Calculated properties

Compound, Space group, Case, Method, Result, experimental value
hexagonal RhRu3, "P6_3/mmc, #194", -, r2SCAN, incompressibility 319 GPa, -
SrFe4O7, C2/c, -, r2SCAN+U, incompressibility 91 GPa, -
trigonal Sn3Sc2N4, "P-3m1, #164", -, r2SCAN+rVV10, total magnetic moment per atom 0.00 Bohr magnetons per atom, -
hexagonal SnKAs, "P6_3mc, #186", -, r2SCAN+rVV10, incompressibility 31 GPa, -
RhSe2, Fd-3m, -, r2SCAN+rVV10, crystallographic density Dx 6.95 g/cc; crystal binding energy relative to isolated atoms 4.13 eV per atom; density of states at the Fermi level 0.551 per eV per atom, "RhSe2 (pyrite, Pa-3): density 8.012 g/cm³ (powder, X-ray density)"
ZrV3O9, Cc, -, r2SCAN+U, calculated Eg 0.60 eV, -
Hf2B, Cmcm, -, r2SCAN, total magnetic moment per atom 0.00 Bohr magnetons per atom, -
monoclinic FeCaAs2, "P2_1/m, #11", -, r2SCAN, crystallographic density Dx 5.06 g/cc; formation energy with respect to competing phases -30 meV per atom; crystal binding energy relative to isolated atoms 3.86 eV per atom, -
monoclinic TiNiTe4, "P2_1/m, #11", -, r2SCAN+rVV10, heat of formation -0.49 eV per atom, -
hexagonal W2Ti3B4C3, "P-6m2, #187", (10-10)-oriented surface, r2SCAN, specific surface energy 2.90 J m-2, -
TaMn2, P63/mmc, -, r2SCAN, elastic shear modulus 115 GPa; modulus of elasticity 262 GPa, -
orthorhombic lanthanum orthochromite, -, -, r2SCAN+U, heat of formation -3.20 eV per atom, "formation enthalpy -1536 kJ/mol (298.15 K, from solid-state cell emf measured at 875-1175 K)"